compound & symmetry & system & method & remark & result & experiment \\
\hline
K6OTe2 & No. 225 & - & LDA & - & calculated direct gap Eg,dir 1.170 eV & - \\
La6Al2O & No. 225 & +1.5% [110] uniaxial strain & MACE-MPA-0 (machine-learned potential) & - & ΔE vs. the undeformed cell 1.033 meV/atom; uniaxial stress (tension positive) 0.775 GPa & - \\
wurtzite cadmium telluride & - & - & GGA-PBEsol & - & volume 34 Å³/atom & CdTe (F-43m): volume 34.01 Å³/atom (diffraction) \\
PtAg3 & P63/mmc & - & PET-OMAD-S (machine-learned potential) & - & lowest zone-center optical phonon frequency (negative if imaginary) 72.91 cm^-1 & - \\
MgRh2O6 & No. 162 & - & MS1 & - & D(E) averaged from about 0.2 eV below to about 0.2 eV above EF 0.830 states/eV per atom & - \\
HfNbC2 & P-6m2 & - & MACE-MPA-0 (machine-learned potential) & - & E_form -0.6 eV per atom & - \\
GdNi4In & No. 216 & - & AM05+U & - & D(E) averaged from about 0.2 eV below to about 0.2 eV above EF 0.677 states/eV per atom; spin polarization near the Fermi level 8.39 %; largest on-site spin moment 6.922 μB & - \\
TiNiSi4 & No. 166 & -1.5% [11-20] uniaxial strain & GGA-PBEsol & without LO-TO splitting & highest phonon wavenumber at q = 0 (without LO–TO splitting) 419 cm^-1 & - \\
CaInAlTe4 & No. 125 & - & WC & - & calculated direct gap Eg,dir 0.774 eV & - \\
Hf2ZrTi3N6 & No. 12 & - & TM & - & volume 11 Å³/atom & - \\
Zr3Sc3Ru2Pd4 & No. 139 & (110) biaxial strain, ε = +1.6% & r²SCAN+SOC & - & calculated bandgap energy 0.0 eV & - \\
Cd3Hg2SeTe4 & No. 119 & - & PET-OMat-S+D3(BJ) (machine-learned potential) & - & lowest zone-center optical phonon frequency (negative if imaginary) 16.22 cm^-1 & - \\
WZrS2Se2 & No. 156 & (0001) biaxial strain, ε = +1.6% & LDA & - & D(E) averaged from about 0.2 eV below to about 0.2 eV above EF 0.317 states/eV per atom & - \\
BiIn2SbTe6 & No. 6 & (001) biaxial strain, ε = -3% & HSE06+D3(BJ) & - & calculated direct gap Eg,dir 0.561 eV & - \\
HfRu2P2 & No. 139 & - & PBEsol+DMFT & - & highest long-lived on-site d-electron moment in the paramagnetic (PM) phase 0.078 μB; max. instantaneous d moment 1.426 μB; quasiparticle mass enhancement 1.059 & - \\
Ti2Ir2Rh3Pt & No. 69 & - & PET-MAD-S 1.6 (machine-learned potential) & - & isotropic shear modulus μ (Hill approximation) 145.6 GPa; Young's modulus (Voigt–Reuss–Hill average) 362.5 GPa; maximum zone-centre phonon frequency ω_max of the modelled cell 249.1 cm^-1; TiIrPt2–TiIrRh2 mixing energy (P4/mmm endmembers as reference) -17.41 meV/atom; Poisson's ratio (Voigt–Reuss–Hill average) 0.245; polycrystalline longitudinal elastic wave velocity vl 5.483 km/s & - \\
Ta4CuAg2 & No. 65 & - & PET-OMat-S (machine-learned potential) & - & lowest zone-center optical phonon frequency (negative if imaginary) 75.12 cm^-1 & - \\
Rb2PbZnF6 & Fm-3m & - & LDA & - & electron effective mass 0.71 m0 & - \\
MoV2B6 & No. 191 & - & GGA-PBEsol & - & E_form -0.6 eV per atom & - \\
LiRuF6 & No. 149 & - & DD-RSH-CAM & - & largest on-site spin moment 2.108 μB & - \\
RbBiIn2Cl6 & No. 146 & - & SevenNet-l3i5 (machine-learned potential) & - & E_form -1.2 eV per atom & - \\
AgCuCdGeSe2S2 & No. 5 & - & r²SCAN & - & electron effective mass 0.09 m0 & - \\
Zr2PdSi2 & No. 71 & - & MACE-MPA-0 (machine-learned potential) & - & isotropic shear modulus μ (Hill approximation) 84.72 GPa; Young's modulus (Voigt–Reuss–Hill average) 212.5 GPa; Poisson's ratio (Voigt–Reuss–Hill average) 0.254; polycrystalline longitudinal elastic wave velocity vl 6.166 km/s; isotropic aggregate VS 3.540 km/s; θD from elastic constants 455.7 K & - \\
K2ScSbS4 & No. 10 & - & optB86b-vdW & - & mh* (harmonic average over directions) 0.610 m0 & - \\
W2TiSi2C5 & R3m & +3% uniaxial strain along [0001] & PET-MAD-S 1.6 (machine-learned potential) & - & volume 12 Å³/atom & - \\
MoVTe4 & No. 187 & - & PBEsol+SOC & - & largest on-site spin moment 0.910 μB; maximum magnitude of the site-projected orbital moment 0.035 μB & - \\
CuF & I4/mmm & - & rVV10 & - & lowest zone-center optical phonon frequency (negative if imaginary) 56.80 cm^-1 & - \\
palladium silicide & No. 71 & - & PET-OMat-S (machine-learned potential) & without LO-TO splitting & highest phonon wavenumber at q = 0 (without LO–TO splitting) 308 cm^-1 & - \\
SrAuPdSi2 & No. 119 & - & TM & - & volume 19 Å³/atom & - \\
CuAg8 & No. 139 & - & EAM (force field) & - & bulk modulus K 112 GPa & - \\
Li2InAlSeS3 & No. 1 & (001) biaxial strain, ε = +1.6% & GGA-PBEsol & without LO-TO splitting & highest phonon wavenumber at q = 0 (without LO–TO splitting) 427 cm^-1 & - \\
zincblende zinc selenide & - & +3.38% shear, axes [110] and [001] & GGA-PBEsol & - & calculated bandgap energy 1.1 eV & unstrained ZnSe (cubic, F-43m): band gap 2.6 eV \\